Calculations on trigonal Zn2Ca3O5 (P3m1) with r2SCAN yield a theoretical band gap of 0.00 eV.
With r²SCAN+U, we obtain for orthorhombic VAlFe2O6 (Pna21) a shear modulus of 83 GPa and a Young's modulus of 218 GPa.
Calculations on monoclinic Sn4SbSe7(100) (Cm) with r²SCAN+rVV10 yield a surface energy of 0.33 J/m2.
Calculations on rhombohedral ScC6N9 (R32) (NM calculation) with r²SCAN+rVV10 yield a density of 1.18 g/cm³ and a cohesive energy of 5.84 eV/atom.
With r²SCAN+Gutzwiller, we obtain for orthorhombic Fe5Nb2Hf3Sb5 (Imm2) a mass enhancement by the Gutzwiller approximation of 1.16 and a root-mean-square local moment along one axis by the Gutzwiller approximation, on the most magnetic site of 1.62 μB.
Calculations on orthorhombic CrGe4 (Pmma) with r2SCAN yield a volume of 20.8 Å³/atom.
With r2SCAN, we obtain for FeBe4Al (F-43m) a formation energy of -0.19 eV/atom.
With r2SCAN, we obtain for orthorhombic GeTc2O6(210) (Pbcn) a surface energy of 1.50 J/m2.
With r2SCAN, we obtain for Na2OsF7 (P-1) (remark: the magnetic order is undecided) a largest atomic moment of 1.42 μB, a magnetisation of 0.08 T and a lead of parallel spins over the best other order of 0.0 meV per magnetic atom.
Calculations on tetragonal WRuO6 (P4/m) with r²SCAN+rVV10 yield a volume of 12.6 Å³/atom.
With r²SCAN+U, we obtain for monoclinic Sn4FeCd5Mg2O16 (P2) a shear modulus of 47 GPa and a Young's modulus of 128 GPa.
Calculations on orthorhombic VO2 (Cmcm) with HSE06 yield a theoretical least direct gap of 2.37 eV, a density of 3.86 g/cm³ and an energy above competing phases of 12 meV/atom. When VO2 (monoclinic, P21/c) is measured, the density is 4.65 g/cm³ (X-ray density).
With r2SCAN, we obtain for ilmenite KSbO3 a density of 4.51 g/cm³ and a cohesive energy of 4.16 eV/atom.
With r2SCAN, we obtain for tetragonal AlKTe2 (I-42d) a volume of 36.4 Å³/atom.
Calculations on the (10-12) surface of YSc2N3 (P-3m1) with r2SCAN yield an ionization potential of 3.46 eV.
With r2SCAN, we obtain for tetragonal NaAsN2(110) (I-42d) an ionization potential of 5.60 eV.
Calculations on CuCdO2 (Cmme) (start: HSE06) with spin-polarised G0W0@HSE06 yield a margin from the conduction edge up to the lowest empty d level by G0W0 from HSE06 of 1.32 eV.
Calculations on Be2SiO4 (I-42d) with HSE06 yield a theoretical band gap of 8.05 eV. Experiment gives Be2SiO4 (R-3) a band gap of 8.5 eV (single crystal, 300 K, estimate from VUV reflection and luminescence excitation spectra).
Calculations on monoclinic RuAuF7 (P21/m) with HSE06+D3 yield a largest atomic moment of 1.59 μB and a magnetisation of 0.00 T.
Calculations on CuInAlTe4 (P1) with r²SCAN+rVV10 yield a volume of 30.8 Å³/atom.
With r²SCAN+rVV10, we obtain for Ca5Bi6NiO12Cl6 (Amm2) an energy above competing phases of 35 meV/atom.
With r²SCAN+rVV10, we obtain for Ag3ZrNbS5 (Cc) a density of 5.61 g/cm³, an energy above competing phases of 21 meV/atom, a cohesive energy of 4.70 eV/atom and a states at Fermi level of 0.12 per eV per atom.
Calculations on Ca2RuIn (Pmma) with r2SCAN yield a volume of 27.7 Å³/atom.
Calculations on orthorhombic CaBaS2 (Pmmn) with r2SCAN yield a magnetic moment of 0.00 μB/atom.